According to r²SCAN, Al₃Rh₂Mn (P4/mmm) has a net magnetic moment μ of 0.44 μB/atom.
According to r²SCAN, Al₃Ru₂ (I4/mmm) has a unit-cell parameter a of 3.078 Å and a unit-cell edge length c of 14.27 Å.
According to GGA-PBEsol, the Bi₂CoTi₄ (101) surface (I4/mcm) (4.4 Å film) has a density of states within about 0.2 eV of the Fermi energy of 1.284 states/eV per atom.
According to HSE, InY₃O₆ (R3̄) has a calculated max. energy gap near E_F of 5.228 eV and a calculated E_gap (HOMO-LUMO) of 5.228 eV. As measured, Y1.5In0.5O3 (alloy, Ia-3) has a band gap of 4.7 eV (film, UV-vis transmission).